Simulation summary

[DFT-r2SCAN] Ga4Al2P3As3 (space group Pm), +1.2% uniaxial strain along [100]: conduction-band effective mass = 0.21 m₀
[rVV10] C4H4N6S2 (space group C2/c), at 4 GPa: volume per atom = 10 Å³/atom [observed: C4H4N6S2 (C2/c) at ambient pressure: volume 11.82 Å³/atom (293 K, diffraction)]
[AM05] Pb2CdSnTe4 (space group R3m) (remark: doubtful: it includes the strain energy of another functional's geometry): formation energy from the elements = -0.3 eV atom⁻¹
[HSE06+D3] C6N12O16 (space group P21/c), at 2 GPa: longest N–X distance (X = first-shell neighbor) = 1.400 Å, volume change = -10.10 %
[TASK] ordered WSSe0.5Te0.5, isolated sheet (remark: doubtful): electron affinity (EA) = 3.9 eV
[DFT-HSE06] Ag2HfS2Se (space group C2/m), -1% uniaxial strain along [010]: theoretical direct gap E_g,dir = 2.147 eV, energy relative to the unstrained structure = 0.500 meV per atom, longitudinal stress in uniaxial tension (+) or compression (−) = -0.673 GPa
[DFT-HSE06] Cs2NaScCl6 double perovskite (space group Fm-3m), -1% biaxial strain in the (001) plane: theoretical direct gap E_g,dir = 5.550 eV, energy relative to the unstrained structure = 0.786 meV per atom, average in-plane stress (σ_xx + σ_yy)/2 (tensile > 0) = -0.445 GPa
[DFT-r2SCAN] AgPtCuAl5 (space group P4mm), on the lattice of CoPtCuAl5: theoretical E_g = 0.0 eV
[optB88-vdW] Ca2HfGeO6 (space group I4/m): volume per atom = 12 Å³/atom
[DFT-PBEsol] Zn2TiO4 (space group P4322): conduction-band effective mass = 1.51 m₀
[DFT-HSE06] Li8Si (space group I4/mmm): theoretical E_g = 0.0 eV
[DFT-r2SCAN] Ga2AlB2P5 (space group R3m), -2% uniaxial strain along [0001]: a-axis length = 3.619 Å, unit-cell parameter c = 43.87 Å, density = 3.433 g/cm³, mean nearest-neighbour distance = 2.125 Å, shortest Ga nearest-neighbour distance = 2.263 Å, longest Ga–X distance (X = first-shell neighbor) = 2.304 Å
[MACE-MPA-0 (machine-learned potential)] VS (space group I41md), on the lattice of NbS: bulk modulus = 32 GPa
[optPBE-vdW] Na2BaIrO4 (space group I-4m2): largest local magnetic moment (spin contribution) = 1.551 μ_B
[PET-OMat-S (machine-learned potential)] Cr3Co (space group Pm-3n), +1.6% uniaxial strain along [001], other dimensions held: energy relative to the unstrained structure = 3.509 meV per atom, longitudinal stress in uniaxial tension (+) or compression (−) = 6.118 GPa
[DFT-PBEsol] β-quartz-type AlPO4, +1% biaxial strain in the (0001) plane: energy relative to the unstrained structure = 0.859 meV per atom, average in-plane stress (σ_xx + σ_yy)/2 (tensile > 0) = 1.111 GPa
[PBEsol+DMFT] Ti2CoNiSi2 (space group R3m), +2% biaxial strain in the (0001) plane: theoretical E_g = 0.0 eV
[DFT (LDA)] NbRuCo4 (space group F-43m) (remark: doubtful): volume per atom = 11 Å³/atom
[optB88-vdW] Ba2CaWO6 (space group C2/m): volume per atom = 15 Å³/atom [observed: Ba2CaWO6 (I4/m): volume 14.81 Å³/atom (diffraction)]
[DFT-r2SCAN] CaC4O4 (space group I41/amd), +1.6% uniaxial strain along [100]: conduction-band effective mass = 2.12 m₀
[LDA (VWN)] SbNS2Cl6 (space group Immm), at 8 GPa: theoretical E_g = 0.8 eV
[DFT-HSE06] Sc4ZrHg (space group P4/mmm): bulk modulus = 56 GPa
[HSE06+D3(BJ)] C16H22Br6F2Sb2Sn (space group P-1): theoretical direct gap E_g,dir = 2.970 eV, Hill-averaged shear modulus G_H = 3.86 GPa, VRH-averaged elastic modulus E = 10.15 GPa, isotropic Poisson ratio (VRH) = 0.313
[DFT-HSE06] Rb3NiH6 (space group Fm-3m): isotropic Poisson ratio (VRH) = 0.386, polycrystalline longitudinal elastic wave velocity v_l = 2.730 km s⁻¹, transverse sound velocity v_t of the polycrystalline aggregate = 1.176 km s⁻¹, Debye temperature derived from elastic moduli = 154.9 K